DFT results

Calculations on Mg3Sc2Te6 (Cm) with r2SCAN+rVV10 yield an energy of formation of -1.13 eV/atom.

With r2SCAN meta-GGA, we obtain for CaZrAs (Cmme) a net moment of 0.00 μB/atom.

With r2SCAN meta-GGA, we obtain for V2NiPtSi2 (Pmn2_1) a shear modulus of 103 GPa and a Young's modulus of 260 GPa.

Calculations on K3P (P63/mmc) with HSE06 hybrid DFT yield a calculated least direct gap of 0.96 eV.

Calculations on In2Ge (P-3m1) with r2SCAN meta-GGA yield a volume of 26.2 Å³/atom.

In the lab, Li2CuO2 (Immm) shows a formation enthalpy of -778.2 kJ/mol (powder, 298 K, oxide melt drop solution calorimetry). Calculations on Li2CuO2 (C2/m) with r2SCAN+U yield an energy of formation of -1.58 eV/atom.

With r2SCAN meta-GGA, we obtain for MnRhGa (P3m1) a volume of 13.8 Å³/atom.

With the filling of voids (a learned potential's choice of filling), we obtain for TiSe2 (P-31m) (element: Mg) a Mg atoms taken up per formula unit of 0.33.